Relaxed structures from a DFT study of Cu on Hf's site in HfO2 (Pca21)

They can include metastable forms and reference structures, such as a clean host or a free molecule. Learned potentials proposed many of the starting structures, and made any amorphous part.

A periodic cell (CuHf31O64, net moment 1 μB), relaxed in DD-RSH-CAM with forces of up to 0.15 eV/Å left:
96
Lattice="10.4923 0 0 5.2462 -10.0601 0 5.2462 0 -10.1175" pbc="T T T"
Hf 15.909 -8.888 -10.104
Hf 13.273 -6.217 -10.08
Hf 10.666 -3.851 -10.106
Hf 15.889 -3.849 -10.102
Hf 18.47 -6.191 -10.05
Cu 10.923 -8.908 -9.852
O 14.561 -9.881 -8.864
O 19.883 -9.849 -8.95
O 9.294 -4.844 -8.852
O 11.947 -0.155 -8.857
O 11.916 -5.194 -8.832
O 17.157 -5.189 -8.829
O 14.536 -4.848 -8.837
O 6.701 -0.128 -8.837
O 11.218 -7.86 -8.275
O 16.475 -7.852 -8.338
O 8.581 -7.164 -8.28
O 13.844 -7.196 -8.289
O 5.97 -2.824 -8.328
O 11.216 -2.836 -8.34
O 8.584 -2.159 -8.317
O 13.842 -2.153 -8.312
Hf 18.229 -8.867 -7.606
Hf 10.323 -6.19 -7.55
Hf 15.577 -6.198 -7.557
Hf 7.705 -3.825 -7.561
Hf 12.953 -3.83 -7.569
Hf 10.339 -1.167 -7.586
Hf 5.083 -1.139 -7.615
Hf 12.975 -8.862 -7.549
O 9.085 -9.869 -6.353
O 14.345 -9.874 -6.339
O 6.445 -5.19 -6.309
O 11.697 -5.194 -6.299
O 9.064 -4.848 -6.311
O 14.314 -4.843 -6.314
O 6.465 -0.169 -6.327
O 11.717 -0.176 -6.327
O 7.16 -7.873 -5.814
O 12.414 -7.878 -5.764
O 9.781 -7.2 -5.762
O 15.025 -7.202 -5.775
O 7.148 -2.841 -5.79
O 12.395 -2.839 -5.787
O 4.526 -2.159 -5.801
O 9.78 -2.183 -5.816
Hf 15.923 -8.887 -5.061
Hf 5.407 -3.821 -5.057
Hf 8.052 -1.171 -5.06
Hf 13.286 -1.16 -5.051
Hf 10.656 -8.892 -5.047
Hf 8.035 -6.215 -5.038
Hf 13.279 -6.193 -5.035
Hf 10.657 -3.836 -5.021
O 9.278 -9.887 -3.807
O 14.532 -9.875 -3.838
O 6.652 -5.207 -3.782
O 11.914 -5.209 -3.771
O 9.285 -4.869 -3.786
O 14.535 -4.842 -3.795
O 6.653 -0.196 -3.805
O 11.9 -0.172 -3.779
O 5.963 -7.868 -3.282
O 11.187 -7.884 -3.258
O 5.951 -2.856 -3.258
O 3.325 -2.191 -3.268
O 8.594 -2.216 -3.312
O 8.553 -7.215 -3.222
O 13.846 -7.209 -3.232
O 11.205 -2.855 -3.238
Hf 5.097 -6.186 -2.589
Hf 7.637 -8.89 -2.459
Hf 12.936 -8.908 -2.544
Hf 10.301 -6.22 -2.511
Hf 12.934 -3.854 -2.499
Hf 7.705 -3.838 -2.52
Hf 5.059 -1.175 -2.529
Hf 10.306 -1.14 -2.487
O 14.167 -10.035 -1.402
O 9.049 -9.898 -1.268
O 3.817 -4.98 -1.258
O 9.039 -4.872 -1.254
O 6.383 -0.16 -1.262
O 6.41 -5.259 -1.238
O 11.666 -5.217 -1.239
O 1.176 -0.188 -1.217
O 4.498 -2.219 -0.758
O 12.475 -7.878 -0.73
O 4.602 -7.443 -0.666
O 9.774 -7.223 -0.719
O 1.919 -2.877 -0.713
O 7.143 -2.853 -0.748
O 9.764 -2.219 -0.745
O 7.134 -7.913 -0.635
Hf 2.774 -1.17 -0.005
Hf 8.052 -1.159 -0.012
